HfPt [Pmma] by TM → volume 18 Å³/atom [measured: HfPt (Pm-3m): volume 16.85 Å³/atom (diffraction)]